We ran optB88-vdW on PdHF6 (C2/m) (-0.75% biaxial strain in the (001) plane) and found that its volume is 11 Å³/atom.
We ran GGA-PBEsol on Nb$_3$W$_2$Mo$_2$ (R-3m) and found that its volume is 16 Å³/atom.
When Cs4TlSb3 (Pmm2) is calculated with PET-MAD-S 1.6 (machine-learned potential), the volume is 48 Å³/atom.
We ran r2SCAN meta-GGA on Au3AgIn3Sb2 (C2221) and found that its volume is 24 Å³/atom.
When UFe6Ge6 (P6/mmm) is calculated with SevenNet-l3i5 (machine-learned potential), the volume is 14 Å³/atom.
We ran PET-OMat-S (machine-learned potential) on Zn$_6$STe$_5$ (P3m1) (+3% (10-10) biaxial strain) and found that its volume is 29 Å³/atom.
When NaPbHfNbO6 (F-43m) is calculated with GGA-PBEsol, the volume is 13 Å³/atom.
When MgHf4TiNi6 (Imm2) (-1% biaxial strain in the (001) plane) is calculated with GGA-PBEsol, the volume is 15 Å³/atom.
We ran LAK on In4BP5 (I-4m2) and found that its volume is 23 Å³/atom.
When In2GaAlP4 (R3m) (-1.6% biaxial strain in the (0001) plane) is calculated with PET-OMAD-S (machine-learned potential), the volume is 22 Å³/atom.
In experiments on unstrained Si3N4 (P63/m), the volume is 10.42 Å³/atom (diffraction). When gamma-Si3N4 (Fd-3m) (-1.5% biaxial strain in the (111) plane) is calculated with r2SCAN meta-GGA, the volume is 8 Å³/atom.
We ran r2SCAN meta-GGA on lead manganese tungstate (P2$_1$/c) (remark: not the ground state) and found that its volume is 13 Å³/atom.
Experimentally, unstrained La2O3 (Ia-3) has a volume of 18.62 Å³/atom (diffraction). When lanthanum(III) oxide (Pnma) (+0.5% (100) biaxial strain) is calculated with PET-OMat-S+D3(BJ) (machine-learned potential), the volume is 16 Å³/atom.
We ran MACE-MPA-0 (machine-learned potential) on RbY$_2$TlSe$_4$ (P-6m2) and found that its volume is 31 Å³/atom.
We ran PET-OMAD-S (machine-learned potential) on SnCuYS3 (P2_1/m, #11) and found that its volume is 21 Å³/atom.
When Hf$_3$Ti$_2$O$_{10}$ (R-3m) is calculated with GGA-PBEsol, the volume is 10 Å³/atom.
We ran GGA-PBEsol on Cd3AlGa2Bi3Te3 (Cm) (Cm order with 56% unlike pairs) and found that its volume is 33 Å³/atom.
We ran MACE-MPA-0 (machine-learned potential) on Cs$_2$YbBrCl$_3$ (C2/m) and found that its volume is 39 Å³/atom.
We ran MACE-MPA-0 (machine-learned potential) on Sc$_2$S$_2$Se (Immm) and found that its volume is 23 Å³/atom.
When MnFe14Co (Cmmm) (+0.5% uniaxial strain along [100]) is calculated with PET-OMat-S (machine-learned potential), the volume is 11 Å³/atom.
When copper(II) metavanadate (P-1) is calculated with GGA-PBEsol (remark: doubtful: the cell's symmetry or starting geometry may have kept it from a lower structure), the volume is 13 Å³/atom.
We ran r2SCAN meta-GGA on Nb$_4$Si$_2$BC (P312) and found that its volume is 14 Å³/atom.
We ran DFT-LDA on Lu$_3$TlC (Pm-3m) and found that its volume is 20 Å³/atom.
When Hf$_4$RuAlC$_2$ (P-6m2) is calculated with GGA-PBEsol, the volume is 15 Å³/atom.
When GeSiO$_4$ (Fdd2) (+3% uniaxial strain parallel to [001]) is calculated with GGA-PBEsol, the volume is 15 Å³/atom.
We ran SevenNet-l3i5 (machine-learned potential) on BaVO$_2$H (P4/mmm) and found that its volume is 13 Å³/atom.
We ran HSE06 hybrid DFT on ScHfTaO6 (P-31c) and found that its volume is 12 Å³/atom.
When TaNbS (P4mm) is calculated with vdW-DF-cx, the volume is 17 Å³/atom.
When Pb$_3$CdSeTe$_3$ (Cm) (under an applied pressure of 2 GPa) is calculated with HSE06 hybrid DFT, the volume is 30 Å³/atom.
When Li$_2$CsAsI$_6$ (R-3) is calculated with MACE-MPA-0 (machine-learned potential), the volume is 44 Å³/atom.
When CuIrAl$_{10}$ (Pmmm) is calculated with MACE-MPA-0 (machine-learned potential), the volume is 16 Å³/atom.
We ran r2SCAN meta-GGA on ScNi2Si3 (I4/mmm) (+2% uniaxial strain along [100]) and found that its volume is 14 Å³/atom.